Task: estimate the PBEsol result for GaAlO3 (Cm).
Answer: ΔE_f -2.49 eV/atom

Q: What does PBEsol give for InGaAs2 (R-3m)?
A: The ΔE_f is -0.05 eV/atom.

Task: estimate the PBEsol result for PbTiTa2Se8 (Cm) (+2.4% biaxial strain in the (001) plane, other dimensions held).
Answer: strain energy per atom 10.77 meV atom⁻¹ and mean biaxial stress (tension positive) 2.721 GPa

Q: What does rigid-ion Morse (force field) give for SnSiGe2O8 (P-1) (+1% biaxial strain in the (001) plane)?
A: The strain energy per atom is 2.833 meV atom⁻¹ and the mean biaxial stress (tension positive) is 4.555 GPa.

Q: What does PET-OMat-S (machine-learned potential) give for a nanosheet of ordered Hf0.75Zr0.25Se1.75Te0.25 (biaxial in-plane strain ε = +1.2%)?
A: The strain energy per atom is 2.735 meV atom⁻¹ and the mean in-plane stress (σ_xx + σ_yy)/2 (negative in compression) is 0.851 N/m.

Task: estimate the PET-OMat-S (machine-learned potential) result for Fe3PtNi8 (#47).
Answer: bulk elastic modulus 163 GPa

Q: What does rigid-ion Morse (force field) give for copper aluminum oxide (#160)?
A: The lowest zone-centre optic mode frequency (negative when imaginary) is 120.8 cm-1.

Task: estimate the rSCAN result for alumina (#160).
Answer: calculated smallest valence-to-conduction band gap at the same k-point 4.796 eV
In experiments on Al2O3 (R-3c), the band gap is 8.8 eV.